DFT results

According to r2SCAN, Ta3W2Rh in P4/mmm has a plasma frequency of 4.46 eV, a rms Fermi velocity of 4.10 ×10⁵ m/s, a resistivity times mean free path of 11.6 ×10⁻¹⁶ Ω m², a lowest plasma frequency of 3.72 eV, a highest plasma frequency of 4.79 eV and a resistivity times mean free path along best axis of 10.2 ×10⁻¹⁶ Ω m².

In experiments on C7H5F2NO (P21), the volume is 10.34 Å³/atom (123 K, diffraction). According to r2SCAN+rVV10, C7H5F2NO in P21 has a volume of 9.6 Å³/atom.